Computed values

| Crystal | Symmetry | Case | Method | Remark | Result | experiment |
|---|---|---|---|---|---|---|
| C4HfTa4 | I4/m, no. 87 | - | DFT (PBEsol) | - | volume per atom 12 Å^3/atom | - |
| AlLaO3 | Imma, no. 74 | - | MACE-MPA-0 (machine-learned potential) | - | volume per atom 11 Å^3/atom | AlLaO3 (Pm-3m): volume 11.08 Å³/atom (diffraction) |
| In4SSe3 | - | free-standing 2D crystal | DFT (PBEsol) | doubtful: the cell and its end members may not have kept one structure | E_mix (reference: InSe and InS sheets of the same type) 2.469 meV atom⁻¹ | - |
| Co3Pt13 | Amm2, no. 38 | Pt_Co^{×} (next to 2 Co and 10 Pt), periodic cell with 32 atoms | r2SCAN meta-GGA | - | mean density of states in a window of roughly ±0.4 eV centred on EF 1.102 states/eV per atom; spin polarization near the Fermi level -28.58 %; net spin magnetization integrated over the cell 20.97 Bohr magnetons; highest spin moment of any atom 2.366 Bohr magnetons | - |
| CrNb2W2 | C2/m, no. 12 | - | HSE06 hybrid DFT | - | calculated band gap 0.0 eV | - |
| YNi4Sn6 | I-42m | (001) surface, 9.3 Å film | r2SCAN meta-GGA | - | work function φ 4.6 eV | - |
| beta-O4SiSr2 | - | Mg_Sr (17-fold site), 1 out of 16 | HSE06 hybrid DFT | - | unit-cell edge length a 5.656 Å; unit cell dimension b 7.127 Å; lattice constant c 10.98 Å; mean distance between the dopant and the closest atom 1.939 Å; change in cell volume per atom -0.633 % | - |
| AuCa2Pt | Amm2, no. 38 | V_Ca^{×} (next to 3 Au and 4 Pt), periodic cell with 24 atoms | DFT-LDA | - | mean density of states in a window of roughly ±0.4 eV centred on EF 0.337 states/eV per atom | - |
| MoV14W | Cmmm, no. 65 | Vac_V^{×} (site 5 of 6), 32-atom supercell, referenced to the pure elements | r2SCAN meta-GGA | - | defect formation enthalpy ΔHf 3.2 eV | - |
| CaHSbZn | R-3m, no. 166 | Ge_Sb, 1 out of 8 | HSE06 hybrid DFT | doubtful: it includes the strain energy of another functional's geometry | substitution energy 1.3 eV | - |
| CoFe6Mn2 | R-3, no. 148 | - | HSE06 hybrid DFT | - | calculated band gap 0.0 eV | - |
| LiSe2TlZn | C2/m, no. 12 | (010) surface, thickness t = 4.1 Å | HSE12+SOC | doubtful: it includes the strain energy of another functional's geometry | surface energy γ 0.3 J/m^2 | - |
| TiMoC | R3m | (11-20) surface, 4.5 Å film | HSE06 hybrid DFT | - | work function φ 3.5 eV | - |
| Ge3Pt4SiTi4 | Cm, no. 8 | Pt_Ge^{×} (site 1 of 3), periodic cell with 36 atoms | r2SCAN+D3(BJ)-ATM | - | highest spin moment of any atom 0.251 Bohr magnetons | - |
| AlInN4Sc2 | P4mm, no. 99 | (110) surface, thickness t = 4.5 Å | HISS | - | calculated direct band gap 3.057 eV | - |
| Ge5Si2Sn | Pm, no. 6 | V_Si^{×} (site 2 of 2), 32-atom supercell, referenced to the pure elements | DFT-LDA | doubtful: it includes the strain energy of another functional's geometry | defect formation enthalpy ΔHf 1.6 eV | - |
| CuS2Sc5Se6 | R3m, no. 160 | - | mBEEF | doubtful: it includes the strain energy of another functional's geometry | mixing energy relative to Sc5CuS8 and Sc5CuSe8 in the F-43m structure 5.211 meV atom⁻¹ | - |
| AtCd4Cl7 | P1, no. 1 | - | r2SCAN meta-GGA | doubtful: the cell and its end members may not have kept one structure | mixing energy relative to CdAt2 and CdCl2 in the I-42d structure 6.421 meV atom⁻¹ | - |
| BaBiGePt2 | P21/m, no. 11 | (100) surface, thickness t = 9.5 Å | HSE06 hybrid DFT | - | work function φ 3.5 eV | - |
| BaSr2Zn | P4mm, no. 99 | V_Zn^{×}, 32-atom supercell, referenced to the pure elements | MACE-MPA-0 (machine-learned potential) | - | defect formation enthalpy ΔHf 0.7 eV | - |
| GaInO4Zn | R3m, no. 160 | Fe_In, 1 out of 4 | AM05 | doubtful: it includes the strain energy of another functional's geometry | substitution energy 1.7 eV | - |
| MgBi2O6 | P42/mnm | W substituting for Bi, 1 in 8 | SOGGA11 | - | substitution energy -5.1 eV | - |
| Mg2LaSi2 | I4/mmm | - | HSE06 hybrid DFT | - | mean density of states in a window of roughly ±0.4 eV centred on EF 0.368 states/eV per atom | - |
| bcc Ta | - | - | rev-vdW-DF2 | - | mean density of states in a window of roughly ±0.4 eV centred on EF 1.370 states/eV per atom | - |
| CuMgY | C2/m, no. 12 | Ag_Mg, 1 out of 12 | PET-OMAD-S (machine-learned potential) | - | substitution energy -0.3 eV | - |
| Au4In3Sb | Cm, no. 8 | - | PET-OMat-S (machine-learned potential) | - | G_Hill 16.82 GPa; Hill Young's modulus EH 46.55 GPa; highest zone-center phonon frequency of the computed cell 135.4 cm-1; Hill-averaged Poisson ratio 0.384; isotropic aggregate VP 2.781 km/s; vt (polycrystal) 1.208 km/s | - |
| AlMg4NbO8 | F-43m, no. 216 | V_Al^{×}, 56-atom supercell, referenced to the pure elements | r2SCAN+rVV10 | - | defect formation enthalpy ΔHf 13.7 eV | - |
| δ′-NNb | - | - | DFT (PBEsol) | - | mean density of states in a window of roughly ±0.4 eV centred on EF 0.310 states/eV per atom | - |
| monoclinic Cu2S3Si | - | (010) surface, thickness t = 11.0 Å | DFT (PBEsol) | - | average nearest-neighbor distance 2.159 Å; film thickness t from the outermost nuclear positions 9.739 Å; minimum nearest-neighbour distance 2.091 Å | - |
| Al3InN2P2 | P3m1, no. 156 | (11-20) surface, thickness t = 5.3 Å | HSEsol | - | calculated band gap 1.7 eV | - |
| FTl | - | (010)-cut slab, thickness ≈ 9 Å | rMGGAC | - | electron affinity χ 2.5 eV | - |
| F2H4HfK2 | Amm2, no. 38 | - | rSCAN | - | direction-averaged hole mass mh (harmonic mean) 1.772 m0 | - |